When SrCo2As2 [I4/mmm] is calculated with r2SCAN meta-GGA, the ΔHf is -0.61 eV per atom.
We ran r2SCAN+rVV10 on SrZnOSe [R3m] and found that its volume per atom is 20.6 Å^3/atom.
When monoclinic As2Te3 is calculated with r2SCAN meta-GGA, the volume per atom is 30.8 Å^3/atom. Experimentally, it has a volume of 28.47 Å³/atom (diffraction).
When KLaTeS [R-3m] is calculated with r2SCAN+rVV10, the volume per atom is 33.2 Å^3/atom.
When Be3H4ClF [P1] is calculated with HSE06 hybrid DFT, the volume per atom is 11.9 Å^3/atom.
We ran r2SCAN meta-GGA on BaThAt6 [R-3] and found that its volume per atom is 53.8 Å^3/atom.
When Li2MnCl4 [C2/m] (transition: Néel) is calculated with r2SCAN+rVV10 fit to orders, the Curie-Weiss temperature from energy mapping is -22 K.
When AgCaTeF [P4/nmm] is calculated with HSE06 hybrid DFT, the computed E_gap is 2.31 eV.
When CsPb2BrF4 [P-3m1] is calculated with HSE06 hybrid DFT, the computed min. direct gap is 4.36 eV, the density is 5.97 g/cm^3 and the decomposition energy (negative if stable) is 70 meV atom⁻¹.
We ran r2SCAN meta-GGA on PtRuSiS3 [P21] and found that its volume per atom is 15.7 Å^3/atom.
When NaZnPO4 [P21/c] is calculated with DFT (PBEsol), the total magnetic moment per atom is 0.00 μ_B/atom.
When VClF2 [P42/mnm] is calculated with r2SCAN+U, the maximum magnetic moment on an individual atom is 1.53 Bohr magnetons, the magnetic polarization J is 0.39 T and the magnetic energy difference ΔE = E_other − EFM (lowest-energy other order) is 3.7 meV per magnetic atom.